Calculated properties

crystal & space group & system & measured & theory & remark & result \\
\hline
vanadium dioxyfluoride & Pmma & - & - & r2SCAN+U & - & energy of formation -2.42 eV/atom \\
phosphoryl fluoride & P$\bar{3}$m1 & - & - & the Bethe-Salpeter equation for an X-ray absorption spectrum (on r2SCAN's bands) & - & cross-section at the first peak of the P K edge by the Bethe-Salpeter equation 1.26 Mb \\
ilmenite-type MnNiO$_3$ & - & - & MnNiO3 (rhombohedral, R-3): band gap 2.2 eV (nanostructure, UV-visible absorption) & r2SCAN+U & - & calculated band gap 2.22 eV \\
Ca$_2$KP$_6$Pt$_4$Sr$_2$Zn$_2$ & P$\bar{3}$m1 & - & - & r2SCAN & - & net moment 0.00 μB/atom \\
LiO$_6$VWY & P4$_2$/n & - & - & r2SCAN+U with independent particles and r2SCAN+U's gap, where absorption reaches 1 per μm & by direct transitions alone, 0.17 eV above the indirect gap & photon energy at which absorption reaches 1 per μm 1.35 eV \\
Pb$_4$Sb$_2$Te & R$\bar{3}$m & - & - & r2SCAN & - & density 8.37 g/cm³; energy above competing phases 2 meV/atom; states at Fermi level 0.03 per eV per atom \\
B$_4$Hf$_2$SnTi & P$\bar{6}$m2 & - & - & r2SCAN & - & phonon-limited resistivity at 300 K along the best direction 8.76 μΩ cm; ratio of the highest to the lowest resistivity by direction 1.48; phonon-limited resistivity at 77 K by Ziman's formula in r2SCAN 1.17 μΩ cm; rise of the phonon-limited resistivity with temperature at 300 K in r2SCAN 0.422 % per K; Drude lifetime of the electrons at 300 K in r2SCAN 28.5 fs; plasma energy in r2SCAN 4.18 eV \\
AuCl$_6$Ge$_2$Li & Pa$\bar{3}$ & - & - & r2SCAN & - & shear modulus 9 GPa; Young's modulus 21 GPa \\
Cu$_3$Mg$_2$Zn & P6$_3$/mmc & - & - & r2SCAN & - & energy of formation -0.18 eV/atom \\
InSn$_4$ & P6/mmm & - & - & r2SCAN & - & spin polarisation of the current, negative for the minority spin 0.00 %; lowest plasma frequency of any direction 7.86 eV; highest plasma frequency of any direction 9.49 eV; resistivity times mean free path 8.9 10⁻¹⁶ Ω m²; resistivity times mean free path, along the best axis 7.9 10⁻¹⁶ Ω m²; resistivity times mean free path, along the worst axis 12.0 10⁻¹⁶ Ω m² \\
hexagonal perovskite barium nickelate & - & - & - & r2SCAN & - & shear modulus 29 GPa; Young's modulus 80 GPa \\
O$_4$VW & Pnc2 & - & - & r2SCAN+U & - & shear modulus 88 GPa; Young's modulus 233 GPa \\
HfN$_3$Ta & R$\bar{3}$ & - & - & HSE06+D3 & - & calculated least direct gap 2.91 eV; density 11.37 g/cm³; energy above competing phases 51 meV/atom \\
Si4BC4P & R3m & - & - & r2SCAN+rVV10 & - & bulk modulus 213 GPa \\
Cr$_5$Ge$_3$ & I4/mcm & - & - & r2SCAN & - & rise of the highest Raman-active line for 1% of linear compression 11.4 cm⁻¹ \\
KO$_{12}$Sr$_3$Ta$_4$ & Im$\bar{3}$ & - & - & r2SCAN, for the best-conducting or the mean polarisation & - & energy of the lowest plasmon for the best-conducting or the mean polarisation 2.20 eV \\
HgK$_2$Na$_2$Sb$_2$ & P4$_2$/mbc & - & - & r2SCAN & - & energy of formation -0.36 eV/atom \\
magnesium tin nitride & P$\bar{4}$m2 & temperature: 300 & - & Boltzmann equation in r2SCAN+rVV10 & - & mean lattice thermal conductivity in r2SCAN with dispersion forces at 300 K 82.1 W/(m K); lattice thermal conductivity in its worst direction at 300 K by the Boltzmann equation in r2SCAN 56.24 W/(m K); ratio of the best direction's lattice thermal conductivity to the worst's at 300 K by the Boltzmann equation in r2SCAN 1.69; mean width of the phonons, as a share of their frequency, at 300 K by the Boltzmann equation in r2SCAN 0.30 %; share of the lattice thermal conductivity that is tunnelling between modes at 300 K by the Boltzmann equation in r2SCAN 0.13 % \\
barium tungstate-II & - & temperature: 300 & BaWO4 (I41/a): thermal conductivity 2.256 W/(m K) (single crystal, along c, 323.15 K, laser flash diffusivity with measured specific heat and density) & HSE06 & - & lattice thermal conductivity along c at 300 K by the Boltzmann equation in HSE06 1.15 W/(m K) \\
La4Zn2O & I4/mmm & - & - & r2SCAN & - & bulk modulus 58 GPa \\
GeTe & P63mc & - & GeTe (R3m): formation enthalpy -49.5 kJ/mol (powder, 298 K) & r2SCAN+rVV10 & - & energy of formation 0.16 eV/atom \\
Co$_2$LuSi$_2$ & Pbcm & - & - & r2SCAN & - & net moment 0.05 μB/atom \\
tetragonal germanium disulfide & I$\bar{4}$2d & temperature: 300 & - & r2SCAN+rVV10 & - & lattice thermal conductivity along c at 300 K by the Boltzmann equation in r2SCAN 9.38 W/(m K) \\
lanthanum gallium garnet & Ia$\bar{3}$d & - & - & r2SCAN & - & volume 12.7 Å³/atom \\
CSi$_7$ & P$\bar{4}$3m & - & - & derived from Boltzmann transport at a constant relaxation time (r2SCAN's bands fitted to HSE06's, with spin-orbit coupling), and from Boltzmann transport with scattering in proportion to the density of states (r2SCAN's bands fitted to HSE06's, with spin-orbit coupling) & - & Seebeck coefficient without doping at 300 K on which both models agree -44 μV/K \\
V13O16 & I-43m & double counting: fixed, bands: r2scan, kelvin: 600 & - & r2SCAN+DMFT at 600 K with a fixed double counting & - & resistivity's change with a tenth of the assumed scattering rate 6 %; paramagnet's power factor at 600 K by DMFT 12.3 μW/(cm K²); paramagnet's electronic thermal conductivity at 600 K by DMFT 2.5 W/(m K) \\
ScAl4 & Cmmm & - & - & r2SCAN & - & ratio of the second-greatest to the greatest of the three principal plasma energies 0.84; share of sunlight that a flat surface absorbs 32 %; transmittance of daylight through a film 10 nm thick 12 %; plasmonic quality −ε1/ε2 at 350 nm 0.64; reflectance at 350 nm 64 %; contrast of the reflectance between polarisations at 350 nm 4 points \\
Cd$_3$S$_2$Se & P$\bar{3}$m1 & - & - & r2SCAN+rVV10 & - & volume 20.9 Å³/atom \\
calcium metavanadate & I4mm & - & - & G0W0 from r2SCAN, with spin-orbit coupling where it matters, averaged at 300 K, over all directions & - & mean electron mass by G0W0 0.52 mₑ \\
Ba$_4$CF$_{22}$N$_2$Ti$_4$ & P$\bar{1}$ & - & - & r2SCANh & - & static permittivity 11.6 \\
N$_3$ScTi$_2$ & P6$_3$/mmc & - & - & r2SCAN & - & volume 10.1 Å³/atom \\
Ag3Cu3Ta2Te8 & R3m & temperature: 600, bands: hse06, carriers: electrons, doping: 19 & - & r2SCAN's bands fitted to HSE06's (with spin-orbit coupling) & - & band gap of the bands used, in HSE06 with spin-orbit coupling 1.69 eV \\